{"compound": "Fe₂Co₃Ni₃", "space_group": "P4mm", "system": "ε_biax = +3% in the (001) plane", "method": "RPBE", "magnetization M [μB per atom]": 1.52}
{"compound": "TiNiSi₂", "space_group": "P4/mmm", "system": "under uniaxial strain of +1.6% in the [001] direction", "method": "PBE", "atomic volume [A^3/atom]": 13.0}
{"compound": "Zr2O3S", "space_group": "Pmm2", "system": "-1% biaxial strain in the (001) plane", "method": "PET-OMat-S (machine-learned potential)", "atomic volume [A^3/atom]": 16.8}
{"compound": "ordered Zr₀.₅Ti₀.₅Si₂", "space_group": "C2/m", "method": "MACE-MPA-0 (machine-learned potential)", "atomic volume [A^3/atom]": 15.5}
{"compound": "hexagonal GaN", "system": "+2.4% biaxial strain in (112̄0), no Poisson relaxation", "method": "PBEsol", "mean nearest-neighbor separation [angstrom]": 1.971, "shortest N–neighbor distance in the first coordination shell [angstrom]": 1.971, "largest N–ligand distance in the first coordination shell [angstrom]": 1.992}
{"compound": "In₂GaP₃", "space_group": "I4̄m2", "method": "PET-OMat-S (machine-learned potential)", "frequency of the lowest Γ-point optical mode (negative values denote imaginary frequencies) [cm⁻¹]": 65.01}
{"compound": "Ru₃CoNi₄", "space_group": "P2/m", "method": "SevenNet-l3i5 (machine-learned potential)", "remark": "without LO-TO splitting", "ω_max(Γ) [cm⁻¹]": 297}
{"compound": "TiSi₂O₆", "space_group": "C222", "system": "at 2 gigapascals", "method": "rev-vdW-DF2", "theoretical E_gap [eV]": 4.20}
{"compound": "NaLiNb2O6", "space_group": "R3", "method": "PBE", "formation energy [eV/atom]": -2.57}
{"compound": "rocksalt ZrN", "space_group": "Fm3̄m", "method": "PBE", "elastic stiffness c44 [GPa]": 120.4, "Voigt-Reuss-Hill Poisson ratio ν_VRH": 0.248, "polycrystalline longitudinal sound velocity [km/s]": 7.935, "transverse acoustic velocity vT in polycrystalline form [km/s]": 4.593, "Debye temperature from elastic constants [K]": 660.5, "experiment": "C44 138 GPa (rock salt), Poisson's ratio 0.25, Debye temperature 515 K (B1, calorimetric, computed per mole of metal atoms, not per mole of all atoms, low-temperature specific heat)"}
{"compound": "CdI2-type TiTe₂", "system": "ε_biax = -1.6% in the (0001) plane", "method": "rev-vdW-DF2", "remark": "without LO-TO splitting", "ω_max(Γ) [cm⁻¹]": 275}
{"compound": "ordered SrZrSe₁.₅Te₁.₅", "space_group": "Amm2", "method": "vdW-DF-cx", "electronic density of states near the Fermi level (within about 0.2 eV) [states/eV per atom]": 0.195}
{"compound": "MoSiC₂", "space_group": "P3m1", "method": "PBEsol", "density [g/cm^3]": 5.346, "mean nearest-neighbor separation [angstrom]": 1.926, "a-axis lattice constant [angstrom]": 3.095, "c lattice constant [angstrom]": 5.542, "mean Mo-site bond distance (CN = 4) [angstrom]": 2.038}
{"compound": "ordered Si₀.₅Ge₀.₅ZrO₄", "space_group": "Pmm2", "system": "at 0.5 gigapascals", "method": "PBE+D3(BJ)", "conduction-band effective mass [m0]": 0.36}
{"compound": "In₄NP₂Sb", "space_group": "P4̄m2", "method": "r²SCAN", "a-axis lattice constant [angstrom]": 4.154, "c lattice constant [angstrom]": 11.46, "density [g/cm^3]": 5.513, "mean nearest-neighbor separation [angstrom]": 2.478}
{"compound": "ordered Ge₀.₁₂₅Si₀.₈₇₅C", "space_group": "P3m1", "method": "PBEsol", "hole effective mass mh* harmonically averaged over directions [m0]": 0.628}
{"compound": "TiNbCo6", "space_group": "P4/mmm", "system": "+1.5% biaxial strain in the (001) plane", "method": "r²SCAN", "atomic volume [A^3/atom]": 11.6}
{"compound": "B₄NAs₃", "space_group": "Pmm2", "method": "PBE", "formation energy [eV/atom]": 0.07}
{"compound": "SnPb₂O₆", "space_group": "C2/m", "method": "PBEsol", "remark": "without LO-TO splitting", "ω_max(Γ) [cm⁻¹]": 611}
{"compound": "TaPtS₂Se₂", "space_group": "C2/m", "method": "rVV10", "mean Ta-site bond distance (CN = 6) [angstrom]": 2.578}
{"compound": "ordered In₁.₅Ga₀.₅O₃", "space_group": "R3", "method": "PBE", "frequency of the lowest Γ-point optical mode (negative values denote imaginary frequencies) [cm⁻¹]": 120.6}
{"compound": "Fe₄C", "space_group": "Pm3̄m", "system": "at the lattice parameters of V₄C", "method": "PBE", "mean nearest-neighbor separation [angstrom]": 2.149, "Fe-site bond distance averaged over the first neighbor shell [angstrom]": 2.533}
{"compound": "AuInO2", "space_group": "P4mm", "method": "r2SCAN+D3(BJ)", "theoretical E_gap [eV]": 0.00}
{"compound": "Ga₄Al₃As₇", "space_group": "Cm", "system": "Cm ordered phase, 43% dissimilar pairs", "method": "r²SCAN", "formation energy [eV/atom]": -0.53}
{"compound": "InBi", "space_group": "Pmmn", "method": "vdW-DF2", "formation energy [eV/atom]": 0.04}
{"compound": "Hf₃Si₃N₈", "space_group": "Imm2", "method": "PET-OMAD-S+D3(BJ) (machine-learned potential)", "atomic volume [A^3/atom]": 10.8}
{"compound": "MgLuIn₃Tl₃", "space_group": "P4̄m2", "system": "ε_biax = -0.5% in the (001) plane", "method": "PBE", "electronic density of states near the Fermi level (within about 0.2 eV) [states/eV per atom]": 0.493, "strain energy [meV atom⁻¹]": 0.227, "average in-plane stress (tensile positive) [GPa]": -0.273}
{"compound": "zincblende CdSe", "system": "+2% biaxial strain in (001), no Poisson relaxation", "method": "PBEsol", "conduction-band effective mass [m0]": 0.04, "experiment": "CdSe (F-43m): electron mass 0.119 m_e (film, doped, 10.5 nm, 4.2 K, cyclotron resonance)"}
{"compound": "tetragonal LiYO₂", "space_group": "I4₁/amd", "method": "PBEsol", "mean clamped-ion dielectric constant": 3.843, "long-wavelength index of refraction (isotropic average)": 1.960, "Δn (ne − no)": 0.015}
{"compound": "YScAlN₃", "space_group": "P3m1", "method": "SevenNet-l3i5 (machine-learned potential)", "bulk modulus [GPa]": 180}
{"compound": "BiScAl₂O₆", "space_group": "R3", "method": "PBEsol", "theoretical direct gap Eg,dir [eV]": 3.009}
{"compound": "Li₂Pt₅Zn₅", "space_group": "Cmm2", "system": "ε_biax = -0.5% in the (001) plane", "method": "PBEsol", "electronic density of states near the Fermi level (within about 0.4 eV) [states/eV per atom]": 0.346, "strain energy [meV atom⁻¹]": 0.519, "average in-plane stress (tensile positive) [GPa]": -1.018}